Q: What does HSE06@PBE give for alpha-quartz SiO2(0001) [P3_221, #154] (10.9 Å film)?
A: The electron affinity χ is 4.06 eV.
When SiO2 (amorphous) is measured, the electron affinity is 0.9 eV (300 K, approximate).

Q: What does PBE+D3(BJ) give for V_Se⁰ (site 2 of 2) in InGa3Se2S2 [P3m1, #156] (32-atom cell, from the pure elements)?
A: The formation energy E_f is 2.88 eV.

Q: What does PBE give for V_In⁰ in scandium indium aluminum oxide (ScInAl2O6) [R3, #146] (40-atom cell)?
A: The total spin moment per cell is 3 μB and the largest local magnetic moment (spin contribution) is 0.476 μB.

Q: What does r2SCAN give for V_Cu⁰ in delafossite LaCuO2 [R-3m, #166] (32-atom cell, from the pure elements) (remark: doubtful: it includes the strain energy of another functional's geometry)?
A: The formation energy E_f is 1.78 eV.

Task: estimate the PBEsol+U result for Zr_Sc in scandium aluminum oxide (ScAl3O6) [R3, #146] (1 in 4).
Answer: total spin moment per cell 1 μB and largest local magnetic moment (spin contribution) 0.482 μB

Task: estimate the PBEsol result for Sn substituting for Sb in In3PAsSb [Imm2] (1 in 5) (remark: doubtful).
Answer: total spin moment per cell 0.222 μB and largest local magnetic moment (spin contribution) 0.032 μB

Task: estimate the optB88-vdW result for a nanosheet of CdI2-type HfS2 (3 layers).
Answer: ionization potential 6.55 eV

Q: What does PBE+D3(BJ) give for SnGeSe4 [P2/m]?
A: The formation energy from the elements is -0.25 eV atom⁻¹.

Q: What does PBEsol give for spinel MnFe2O4 [Fd-3m, #227] (remark: not the ground state; doubtful: it includes the strain energy of another functional's geometry)?
A: The formation energy from the elements is -1.17 eV atom⁻¹.
When MnFe2O4 (Fd-3m) is measured, the formation enthalpy is -1230 kJ/mol (298 K, thermochemical tables).

Task: estimate the PBE0@PBE result for calcium magnesium telluride (Ca3MgTe8) [R-3, #148].
Answer: computed electronic band gap 3.12 eV

Q: What does PET-OMat-S+D3(BJ) (machine-learned potential) give for Mo4S4SeTe3 [P3m1]?
A: The bulk elastic modulus is 57 GPa.

Q: What does PBEsol give for intermetallic Cu2GaBi(11-20) [P-6m2, #187] (6.1 Å film)?
A: The workfunction is 4.51 eV.